{"compound": "trigonal LiNbO₃", "system": "substitutional Sb on the Li site (Sb_Li), 1/8 substitution", "method": "HSE06", "remark": "doubtful: the moment doesn't fit the electron count, so bands are partly filled on this k-mesh", "theoretical width of the largest electronic gap close to E_F [eV]": 2.527, "theoretical ε(lowest unoccupied) − ε(highest occupied) [eV]": 0.000, "M_tot per cell [Bohr magnetons]": 0.750, "max. atomic spin moment m_s [Bohr magnetons]": 0.174, "measured": "undoped LiNbO3 (R3c): optical gap = 3.8 eV (optical absorption)"}
{"compound": "As1 Cs1 Na2", "space_group": "Pmmn, no. 59", "method": "HISS", "theoretical width of the largest electronic gap close to E_F [eV]": 0.964, "theoretical ε(lowest unoccupied) − ε(highest occupied) [eV]": 0.964}
{"compound": "As1 Ba1 Li1", "space_group": "P-6m2, no. 187", "system": "substitutional Y on the Ba site (Y_Ba), 1/8 substitution", "method": "PBEsol", "remark": "doubtful: the moment doesn't fit the electron count, so bands are partly filled on this k-mesh", "theoretical width of the largest electronic gap close to E_F [eV]": 0.358, "theoretical ε(lowest unoccupied) − ε(highest occupied) [eV]": 0.000}
{"compound": "ilmenite-type MgGeO3", "space_group": "R-3", "system": "Au substituting for Ge, 1 in 14", "method": "DD-RSH-CAM", "remark": "doubtful", "theoretical width of the largest electronic gap close to E_F [eV]": 4.453, "measured": "undoped MgGeO3 (Pbca): optical gap = 5.68 eV (polycrystal, 295 K, diffuse reflectance)"}
{"compound": "Cd6 Se1 Te5", "space_group": "R3, no. 146", "system": "substitutional Bi on the Cd site (Bi_Cd) (site 4 of 4), 1/12 substitution", "method": "PBEsol", "theoretical width of the largest electronic gap close to E_F [eV]": 0.607, "theoretical ε(lowest unoccupied) − ε(highest occupied) [eV]": 0.000}
{"compound": "Sr3Lu4O9", "space_group": "R3", "system": "Y substituting for Lu (site 3 of 4), 1 in 8", "method": "DD-RSH-CAM", "theoretical width of the largest electronic gap close to E_F [eV]": 6.576, "theoretical ε(lowest unoccupied) − ε(highest occupied) [eV]": 6.576}
{"compound": "ordered Cd₀.₇₅Hg₀.₂₅Se", "space_group": "Pmc2₁, no. 26", "system": "neutral Hg self-interstitial (Hgᵢ), 32-site supercell", "method": "DD-r²SCANH", "theoretical width of the largest electronic gap close to E_F [eV]": 0.985, "theoretical ε(lowest unoccupied) − ε(highest occupied) [eV]": 0.985}
{"compound": "Ba2 S4 Si1", "space_group": "Ama2, no. 40", "system": "substitutional Al on the Si site (Al_Si), 1/4 substitution", "method": "MGGAC", "theoretical width of the largest electronic gap close to E_F [eV]": 3.882, "theoretical ε(lowest unoccupied) − ε(highest occupied) [eV]": 0.000}
{"compound": "cinnabar-type HgSe", "space_group": "P3221", "system": "Na substituting for Hg, 1 in 12", "method": "TASK", "theoretical width of the largest electronic gap close to E_F [eV]": 1.548, "theoretical ε(lowest unoccupied) − ε(highest occupied) [eV]": 0.000, "measured": "undoped HgSe (F-43m): band gap = 0.0 eV (zero-gap material)"}
{"compound": "stephanite (Ag₅SbS₄)", "method": "r²SCAN+D3(BJ)", "theoretical width of the largest electronic gap close to E_F [eV]": 0.996, "theoretical ε(lowest unoccupied) − ε(highest occupied) [eV]": 0.996, "measured": "band gap = 1.62 eV (stephanite, powder, diffuse reflectance spectroscopy)"}
{"compound": "Mg3Zn4O7", "space_group": "C2/m", "system": "neutral O vacancy (next to 6 Zn), 28-atom cell", "method": "DD-RSH-CAM", "theoretical width of the largest electronic gap close to E_F [eV]": 3.645, "theoretical ε(lowest unoccupied) − ε(highest occupied) [eV]": 3.645}
{"compound": "S10 Sn4 Zr1", "system": "substitutional P on the S site (P_S) (site 2 of 5) in a sheet, 1/20 substitution", "method": "HSE06", "theoretical width of the largest electronic gap close to E_F [eV]": 1.014, "theoretical ε(lowest unoccupied) − ε(highest occupied) [eV]": 1.014, "M_tot per cell [Bohr magnetons]": 1, "max. atomic spin moment m_s [Bohr magnetons]": 0.499}
{"compound": "Co1 Ge2 Ir1 V2", "space_group": "Pm, no. 6", "system": "substitutional W on the vanadium site (W_V) (site 2 of 8), 1/16 substitution", "method": "r²SCAN+SOC", "theoretical width of the largest electronic gap close to E_F [eV]": 0.587, "theoretical ε(lowest unoccupied) − ε(highest occupied) [eV]": 0.000}
{"compound": "Ba1 Cd2 K2 Te4", "space_group": "P-1, no. 2", "system": "substitutional Cu on the Cd site (Cu_Cd), 1/6 substitution", "method": "HSE06", "theoretical width of the largest electronic gap close to E_F [eV]": 1.954, "theoretical ε(lowest unoccupied) − ε(highest occupied) [eV]": 0.000}
{"compound": "Ba1 O2 Zn1", "space_group": "Cmcm, no. 63", "system": "neutral O-site vacancy (V_O) (site 2 of 2), 32-site supercell", "method": "HISS", "theoretical width of the largest electronic gap close to E_F [eV]": 3.056, "theoretical ε(lowest unoccupied) − ε(highest occupied) [eV]": 3.056}
{"compound": "Li3 Nb1 O4", "space_group": "I-43m, no. 217", "method": "GW (G₀W₀@r²SCAN)", "theoretical width of the largest electronic gap close to E_F [eV]": 6.180, "theoretical ε(lowest unoccupied) − ε(highest occupied) [eV]": 6.180}
{"compound": "As1 Ga6 P4 Sb1", "space_group": "Pm, no. 6", "system": "substitutional Te on the As site (Te_As), 1/4 substitution", "method": "HSE06", "theoretical width of the largest electronic gap close to E_F [eV]": 1.073, "theoretical ε(lowest unoccupied) − ε(highest occupied) [eV]": 0.000}
{"compound": "ferroelectric orthorhombic ZrO₂", "system": "substitutional Ca on the Zr site (Ca_Zr), 25% Ca doping", "method": "HSE06", "theoretical width of the largest electronic gap close to E_F [eV]": 2.975, "theoretical ε(lowest unoccupied) − ε(highest occupied) [eV]": 0.237, "M_tot per cell [Bohr magnetons]": 2, "max. atomic spin moment m_s [Bohr magnetons]": 0.667, "measured": "undoped ZrO2 (phase not stated): band gap = 5.83 eV"}
{"compound": "Cl2 I1 K1", "space_group": "R-3m, no. 166", "system": "neutral antisite I on the Cl sublattice (I_Cl), 28-site supercell", "method": "r²SCAN+rVV10", "theoretical width of the largest electronic gap close to E_F [eV]": 2.349, "theoretical ε(lowest unoccupied) − ε(highest occupied) [eV]": 2.349}
{"compound": "Cs3LaI6", "space_group": "P42/m", "system": "Sr substituting for La, 1 in 4", "method": "HSE06", "theoretical width of the largest electronic gap close to E_F [eV]": 4.102, "theoretical ε(lowest unoccupied) − ε(highest occupied) [eV]": 0.064, "M_tot per cell [Bohr magnetons]": 1, "max. atomic spin moment m_s [Bohr magnetons]": 0.220}
{"compound": "B-V₂O₅", "space_group": "C2/c, no. 15", "method": "DD-RSH-CAM", "theoretical width of the largest electronic gap close to E_F [eV]": 3.163, "theoretical ε(lowest unoccupied) − ε(highest occupied) [eV]": 3.163, "measured": "V2O5 (Pmmn): band gap = 2.23 eV"}
{"compound": "Cd6 Mg1 Te7", "space_group": "R3m, no. 160", "system": "substitutional Zn on the Cd site (Zn_Cd) (site 1 of 6), 1/18 substitution", "method": "r2SCAN", "theoretical width of the largest electronic gap close to E_F [eV]": 1.299, "theoretical ε(lowest unoccupied) − ε(highest occupied) [eV]": 1.299}
{"compound": "Rb2ZnAsH", "space_group": "P21/m", "method": "PBE0", "theoretical width of the largest electronic gap close to E_F [eV]": 2.979, "theoretical ε(lowest unoccupied) − ε(highest occupied) [eV]": 2.979}
{"compound": "ordered Cd₀.₈₇₅Hg₀.₁₂₅Se", "space_group": "P3m1, no. 156", "system": "substitutional Sb on the Se site (Sb_Se) (site 4 of 8), 1/24 substitution", "method": "HSE06", "theoretical width of the largest electronic gap close to E_F [eV]": 0.605, "theoretical ε(lowest unoccupied) − ε(highest occupied) [eV]": 0.000}